DFT results

formula & symmetry & theory & formation energy [eV/atom] & experiment \\
\hline
rock-salt SnAs & Fm-3m & r2SCAN meta-GGA & 0.0 & - \\
K$_2$ThS$_3$ & C2/m & r²SCAN+rVV10 & -2.0 & - \\
Cd(IO$_3$)$_2$ & I-4 & r²SCAN+rVV10 & -0.6 & - \\
BaZn$_2$Cl$_6$ & P-31m & r²SCAN+rVV10 & -1.9 & - \\
AcSi$_2$ & P6/mmm & DFT (PBE) & -0.5 & - \\
Y$_2$Ti$_5$N$_8$ & P-1 & r2SCAN meta-GGA & -1.7 & - \\
CsCl-type HfPt & - & r2SCAN meta-GGA & -1.0 & HfPt (Cmcm): formation enthalpy -226 kJ/mol (experimental value quoted from Gachon et al.) \\
BaPd$_2$Si & Pnma & r2SCAN meta-GGA & -0.6 & - \\
Ra$_2$Pt$_2$SiP & P2$_1$ & r2SCAN meta-GGA & -1.0 & - \\
CH$_2$O$_2$ & Pna2$_1$ & r2SCAN meta-GGA & -0.9 & - \\
Ti$_2$W$_2$C$_3$ & C2/m & r2SCAN meta-GGA & -0.6 & - \\
Y4Ti3RuSi4 & P-42m & r2SCAN meta-GGA & -0.8 & - \\
pyrochlore Y$_2$Pt$_2$O$_7$ & - & r2SCAN meta-GGA & -2.2 & - \\
TaTc & Pm-3m & r²SCAN+rVV10 & -0.6 & - \\
K2TeS2 & Cmc21 & r²SCAN+rVV10 & -1.0 & - \\
In$_2$Bi & P6$_3$/mmc & r²SCAN+rVV10 & 0.0 & - \\